{"compound": "monoclinic indium hafnium oxide (In2Hf3O9)", "space_group": "C2", "method": "a search for surface states (r²SCAN)", "computed total in-gap energy width of surface states [eV]": 0.97, "computed extent of occupied surface states into the band gap [eV]": 0.62, "computed intrusion of empty surface bands into the bulk gap [eV]": 0.35}
{"compound": "cubic manganese iron silicide (Mn3Fe8Si5)", "space_group": "Pm-3m", "method": "r2SCAN meta-GGA", "net magnetization [Bohr magnetons per atom]": 0.00}
{"compound": "trigonal titanium platinum boride (TiPtB)", "space_group": "P-3m1", "method": "r2SCAN meta-GGA", "rigidity modulus [GPa]": 111, "Young's modulus E [GPa]": 284}
{"compound": "cubic thallium tantalum telluride (Tl3TaTe4)", "space_group": "I-43m", "method": "r²SCAN+rVV10", "mean surface energy of the equilibrium morphology [J/m²]": 0.25, "Wulff shape flatness": 1, "elongation of the equilibrium morphology": 1, "particle sphericity from the Wulff construction": 0.93, "formation energy E_f of 5 nm NPs [eV per atom]": -0.279}
{"compound": "hexagonal niobium selenide (Nb2Se3)", "space_group": "P63/mmc", "measured": "Nb2Se3 (Mo2S3 type, P21/m): density 7.012 g/cm³ (X-ray density, X-ray diffraction)", "method": "r²SCAN+rVV10", "crystal density [g/cm³]": 6.94, "ΔE vs. competing phases [meV atom⁻¹]": 25, "cohesive energy (E_coh) [eV per atom]": 5.35, "N(EF) [per eV per atom]": 0.30}
{"compound": "hexagonal vanadium manganese arsenide (V2Mn3As3)", "space_group": "P63/mcm", "method": "r²SCAN+rVV10", "net magnetization [Bohr magnetons per atom]": 1.14}
{"compound": "tetragonal Y3SiN4F", "space_group": "I4/mcm", "method": "r2SCAN meta-GGA", "rigidity modulus [GPa]": 116, "Young's modulus E [GPa]": 285}
{"compound": "tetragonal LiGeBO4", "space_group": "I-4", "method": "r2SCAN meta-GGA", "rigidity modulus [GPa]": 63, "Young's modulus E [GPa]": 156}
{"compound": "rhombohedral calcium lanthanum telluride (CaLa2Te4)", "space_group": "R-3m", "method": "r²SCAN+rVV10", "rigidity modulus [GPa]": 13, "Young's modulus E [GPa]": 34}
{"compound": "SrO2", "space_group": "C2/c", "measured": "SrO2 (I4/mmm): volume 13.76 Å³/atom (diffraction)", "method": "HSEsol", "mean atomic volume [A^3/atom]": 14.2}
{"compound": "Y8Rh3Pd21", "space_group": "P4mm", "method": "r2SCAN meta-GGA", "heat of formation [eV per atom]": -0.83}
{"compound": "LiZr2Ta2C3O2", "space_group": "P3m1", "system": "(0001) surface", "method": "r2SCAN meta-GGA", "γ_surf [J/m²]": 0.77}
{"compound": "triclinic silver sulfide (AgS2)", "space_group": "P-1", "method": "r²SCAN+rVV10", "net magnetization [Bohr magnetons per atom]": 0.00}
{"compound": "triclinic ordered Cd0.25Zn0.75In0.5Al0.5AsS", "space_group": "P1", "method": "G0W0 from r²SCAN (with r²SCAN's spin-orbit coupling added)", "computed minimum direct band gap (G0W0+SOC) [eV]": 2.31, "computed difference between the direct and fundamental band gaps (G0W0+SOC) [eV]": 0.00}
{"compound": "monoclinic dysprosium tantalum oxide (DyTaO4)", "space_group": "C2/c", "system": "(010) surface, against: InP", "method": "band alignment (HSE06, as a correction to r²SCAN)", "remark": "4f levels left out", "conduction-band discontinuity ΔEC with respect to InP (HSE06 hybrid functional) [eV]": 1.30, "HSE06 hole injection barrier from InP [eV]": 3.06, "lower of the electron and hole barriers from InP (HSE06, most stable facet) [eV]": 1.30}
{"compound": "rhombohedral ordered SrLaScGe0.5Si0.5O6(01-18)", "space_group": "R3", "method": "r2SCAN meta-GGA", "γ_surf [J/m²]": 1.30}
{"compound": "orthorhombic lanthanum yttrium mercury nitride (La4Y26HgN30)", "space_group": "Pmmm", "method": "r2SCAN meta-GGA", "elongation of the equilibrium morphology": 1, "Wulff shape flatness": 6.33, "surface area fraction of the dominant form on the equilibrium crystal shape [%]": 76, "mean surface energy of the equilibrium morphology [J/m²]": 0.33, "formation energy E_f of 5 nm NPs [eV per atom]": -1.764, "particle sphericity from the Wulff construction": 0.54}
{"compound": "orthorhombic tantalum tungsten boride (TaW3B4)", "space_group": "Imm2", "system": "(001) surface", "method": "r2SCAN meta-GGA", "remark": "on the first side of (001), N next to W, H to B and W", "r²SCAN barrier height ΔE‡ for dissociating adsorbed NH3 [eV]": 1.49, "r2SCAN activation energy for NH3 dissociation from the gas phase [eV]": 0.27, "DFT-r2SCAN energy of side-by-side NH3 dissociation products [eV]": -0.10, "r2SCAN transition-state energy for NH3 dissociation [eV]": 0.27}
{"compound": "TmNi2Ge2", "space_group": "I4/mmm", "method": "r2SCAN meta-GGA", "crystal density [g/cm³]": 9.24, "ΔE vs. competing phases [meV atom⁻¹]": -33, "N(EF) [per eV per atom]": 0.59}
{"compound": "trigonal potassium silver indium oxide (KAgIn2O4)", "space_group": "P-3m1", "method": "HSE06 hybrid DFT", "computed lowest direct bandgap [eV]": 3.14, "computed band gap in the presence of spin-orbit coupling [eV]": 2.19}
{"compound": "monoclinic calcium ruthenium oxide (Ca2RuO4)", "space_group": "P21/c", "method": "r2SCAN meta-GGA", "bulk modulus B [GPa]": 139}
{"compound": "monoclinic rhodium molybdenum oxide (Rh2Mo3O12)", "space_group": "C2/c", "method": "r²SCAN+U", "bulk modulus B [GPa]": 35}
{"compound": "cubic Hf-Pd-Zn compound HfPd2Zn", "space_group": "Fm-3m", "method": "r2SCAN meta-GGA", "bulk modulus B [GPa]": 165}
{"compound": "orthorhombic Zn3O2H2S2", "space_group": "Fdd2", "method": "r²SCAN+rVV10", "rigidity modulus [GPa]": 25, "Young's modulus E [GPa]": 67}